Computed values

cobalt silicide (CoSi) [P2_1/c] | DFT-r2SCAN | lattice constant a: 4.317 Å | unit cell dimension b: 4.337 Å | cell parameter along the c axis: 5.139 Å | density: 6.851 g/cm³ | mean NN distance: 2.281 Å | interaxial angle β in the conventional cell: 118.7 degrees [measured: CoSi (cubic, P213): density = 6.65 g/cm³]
Pb2CdS2Se [P-3m1], P = 3 GPa | DFT-r2SCAN | lattice constant a: 4.086 Å | cell parameter along the c axis: 10.04 Å | density: 7.662 g/cm³ | mean NN distance: 2.855 Å | shortest Cd nearest-neighbour distance: 2.753 Å | longest Cd bond length in the first coordination shell: 2.753 Å
Al5N2P2As [R3m], -2% [1-100] uniaxial strain | DFT-r2SCAN | lattice constant a: 3.540 Å | cell parameter along the c axis: 44.76 Å | density: 3.032 g/cm³ | mean NN distance: 2.105 Å | shortest P nearest-neighbour distance: 2.264 Å | longest P bond length in the first coordination shell: 2.343 Å
ordered CaGe2As0.5P1.5 [Pm] | r2SCAN+rVV10 | lattice constant a: 6.646 Å | unit cell dimension b: 3.848 Å | cell parameter along the c axis: 8.447 Å | density: 4.289 g/cm³ | mean NN distance: 2.580 Å | interaxial angle β in the conventional cell: 105.1 degrees
thallium gallium fluoride (TlGaF6) [R-3] | DFT-r2SCAN | lattice constant a: 5.109 Å | cell parameter along the c axis: 14.14 Å | density: 6.047 g/cm³ | mean NN distance: 1.926 Å
ordered YAgSe1.5S0.5 [Cm], P = 4 GPa | DFT-r2SCAN | lattice constant a: 14.09 Å | unit cell dimension b: 4.111 Å | cell parameter along the c axis: 6.899 Å | density: 5.901 g/cm³ | mean NN distance: 2.598 Å | shortest Y nearest-neighbour distance: 2.718 Å
ordered Mg0.2Zn0.8Se0.6Te0.4 [R3m], +1% biaxial strain parallel to (0001) | DFT-HSE06 | lattice constant a: 4.229 Å | cell parameter along the c axis: 51.51 Å | density: 4.858 g/cm³ | mean NN distance: 2.534 Å | shortest Te nearest-neighbour distance: 2.629 Å | longest Te bond length in the first coordination shell: 2.790 Å
M'-YTaO4 [P2/c], -2% biaxial strain parallel to (100) | DFT-r2SCAN | lattice constant a: 5.180 Å | unit cell dimension b: 5.350 Å | cell parameter along the c axis: 5.199 Å | density: 7.740 g/cm³ | mean NN distance: 1.968 Å | shortest Y nearest-neighbour distance: 2.277 Å [measured: YTaO4 (M' monoclinic, P2/c): density = 7.55 g/cm³ (lightly doped phosphor); YTaO4 (P2/c): a = 5.109, c = 5.296 Å (powder, synchrotron X-ray diffraction, on the paper's own axes)]
Zr2WMo3 [R-3m] | DFT-r2SCAN | lattice constant a: 5.363 Å | cell parameter along the c axis: 13.22 Å | density: 9.894 g/cm³ | mean NN distance: 2.838 Å
lutetium gold germanide (LuAuGe) [P6_3mc] | DFT-PBEsol | lattice constant a: 4.381 Å | cell parameter along the c axis: 7.023 Å | density: 12.65 g/cm³ | mean NN distance: 2.706 Å | shortest Lu nearest-neighbour distance: 2.900 Å | longest Lu bond length in the first coordination shell: 3.512 Å [measured: a = 4.378, c = 7.114 Å (X-ray diffraction)]
Ti-Pt compound Ti5Pt3 [P-4m2] | DFT-r2SCAN | lattice constant a: 4.961 Å | cell parameter along the c axis: 5.064 Å | density: 10.99 g/cm³ | mean NN distance: 2.537 Å
TaN2F4 [P-1] | rVV10 | lattice constant a: 3.446 Å | unit cell dimension b: 4.600 Å | cell parameter along the c axis: 7.434 Å | density: 4.021 g/cm³ | mean NN distance: 1.726 Å | shortest N nearest-neighbour distance: 1.105 Å